## SnPt₂SeS₂ (C2/m)
DFT (PBEsol) results
average volume per atom: 20.0 Å³/atom

## Mg₂SnS₄ (I-42m), +3.6% (100) biaxial strain
DFT (PBEsol) results
average volume per atom: 25.4 Å³/atom

## Sn₂PbBi₂ (I4/mmm)
hybrid DFT (HSE06) results
average volume per atom: 31.4 Å³/atom

## LaAgAuGa2 (P4/nmm)
DFT (r2SCAN) results
average volume per atom: 21.0 Å³/atom

## Y₃As₂Bi (P-3m1)
DFT (r2SCAN) results
average volume per atom: 26.8 Å³/atom

## Si₅S₆ (C2/m)
DFT (r2SCAN) results
average volume per atom: 18.1 Å³/atom

## NaHF2 (R-3m)
LC-ωPBE results
average volume per atom: 12.1 Å³/atom
lab value: volume = 11.98 Å³/atom (diffraction)

## CrPt₂In (P4/mmm)
DFT (r2SCAN) results
average volume per atom: 16.3 Å³/atom

## SeO3 (Cmcm), at 1 GPa
rev-vdW-DF2 results
average volume per atom: 17.7 Å³/atom
lab value: SeO3 (P-421c) at ambient pressure: volume = 15.32 Å³/atom (diffraction)

## C₂H₈FN₄O₄P (Cc), uniaxial strain ε = -0.5% along [001]
rVV10 results
average volume per atom: 9.3 Å³/atom
lab value: unstrained C2H8FN4O4P (Cc): volume = 9.40 Å³/atom (120 K, diffraction)

## HfPd₅Al₄ (P4/mmm)
DFT (PBEsol) results
average volume per atom: 14.7 Å³/atom

## C8H14O4 (P1), -0.5% biaxial strain in the (010) plane
rVV10 results
average volume per atom: 8.0 Å³/atom
lab value: unstrained C8H14O4 (P1): volume = 8.53 Å³/atom (296 K, diffraction)

## Ir₂Ni (P-3m1)
DFT (PBEsol) results
average volume per atom: 13.0 Å³/atom

## RbK₂Tl₃I₆ (C2/m)
DFT (PBEsol) results
average volume per atom: 43.0 Å³/atom

## C26H10F4S4 (P21/c), at 1 GPa
rVV10 results
average volume per atom: 10.6 Å³/atom
lab value: C26H10F4S4 (P21/c) at ambient pressure: volume = 11.46 Å³/atom (113 K, diffraction)

## La₂Bi₄O₉ (C2)
DFT (PBEsol) results
average volume per atom: 16.4 Å³/atom

## In₅GaP₂As₄ (P4mm)
DFT (r2SCAN) results
average volume per atom: 21.7 Å³/atom

## Ti₂TaW₅ (P4₂/mmc)
N12 results
average volume per atom: 15.8 Å³/atom

## SnH₃Br (Pmn2₁)
r²SCAN+D3(BJ) results
average volume per atom: 18.9 Å³/atom

## NaBaAgTiS4 (I-4)
DFT (PBEsol) results
average volume per atom: 23.9 Å³/atom

## Y₃ScGeBiTe₂ (Pm)
hybrid DFT (HSE06) results
average volume per atom: 27.9 Å³/atom

## ZnSnSe (R3m)
DFT (r2SCAN) results
remark: doubtful: it relaxed to a cell whose proportions differ from the given one's by over 8%
average volume per atom: 33.7 Å³/atom

## CuInGaTe4 (P222)
DFT (PBEsol) results
average volume per atom: 29.9 Å³/atom

## SnCd₄Se₄Te (R3m)
DFT (PBEsol) results
average volume per atom: 23.9 Å³/atom

## Ge₇Se₆Te (C2/m)
WC results
average volume per atom: 23.0 Å³/atom

## MgHg₄Zn₃Te₈ (P3m1)
DFT (r2SCAN) results
average volume per atom: 32.6 Å³/atom

## YSc₄N₅ (R-3m), uniaxial strain ε = +2% along [1-100]
DFT (r2SCAN) results
average volume per atom: 12.2 Å³/atom

## SnGeBi₄Te₈ (Cm), uniaxial strain ε = -1.5% along [010]
MACE-MPA-0+D3(BJ) (machine-learned potential) results
average volume per atom: 32.5 Å³/atom

## NbNO₂F₆ (C2/m)
BEEF-vdW results
average volume per atom: 15.2 Å³/atom

## Hf₄CoP (P4/mcc), uniaxial strain ε = -0.75% along [001]
DFT (r2SCAN) results
average volume per atom: 17.6 Å³/atom

## Be₈HfTa₃ (Fmmm)
LAK results
average volume per atom: 12.0 Å³/atom

## HgAsP (I2₁2₁2₁)
mBEEF results
average volume per atom: 24.3 Å³/atom